Simulation summary

formula, symmetry, system, theory, theoretical Eg (direct) [eV], measured
In3GaP3As, Amm2, +3% biaxial strain in the (001) plane, DD-r2SCANH, 0.978, -
Ba2SSe, P4/mmm, on the lattice of Sr2SSe, OFR2, 1.745, -
Sn3Pb5O12, P1, +1% biaxial strain in the (001) plane, PBEsol, 0.928, -
Ba2AlTaO6, Fm-3m, at 8 GPa, LDA, 3.708, -
cubic GaTaO₄, F-43m, -, r2SCANh+SOC, 6.259, -
rhombohedral ordered Mg₀.₅Hg₀.₅O, R-3m, at 4 GPa, evGW0@r2SCAN, 3.729, -
orthorhombic BaSi₂, -, +1.5% uniaxial strain along [001], LDA, 0.918, "BaSi2 (Pnma): smallest direct gap = 1.39 eV (film, 500 nm, 295 K, direct absorption edge from photocurrent spectrum)"
rhombohedral InGa₆P₇, R3m, +1% biaxial strain in the (0001) plane, r²SCAN, 1.428, -
monoclinic Mg₂ZnI₆, C2/m, on the lattice of Mg2CdI6, LDA, 2.282, -
orthorhombic SrO₂, Cmcm, "-3% uniaxial strain along [100], other dimensions held", PBEsol, 2.942, -
monoclinic KRb₂InF₄, Pm, -, LC-ωPBE, 9.308, -
Cu2O, Pn-3m, "+2.25% uniaxial strain along [111], other dimensions held", HSE06, 1.976, "unstrained Cu2O (cuprite, Pn-3m): band gap = 2.2 eV"
Ti3Pt3Pb2Si, P3m1, on the lattice of Ti3Pt3Ge2Si, HSE06, 1.758, -
orthorhombic RbAu₂PS₄, I222, on the lattice of RbAu2PSe4, r2SCAN+rVV10, 2.176, -
orthorhombic ZnInNO, Pmc2₁, -, HSE06, 1.122, -
hexagonal NaKTe, P-62m, -, DD-RSH-CAM, 2.373, -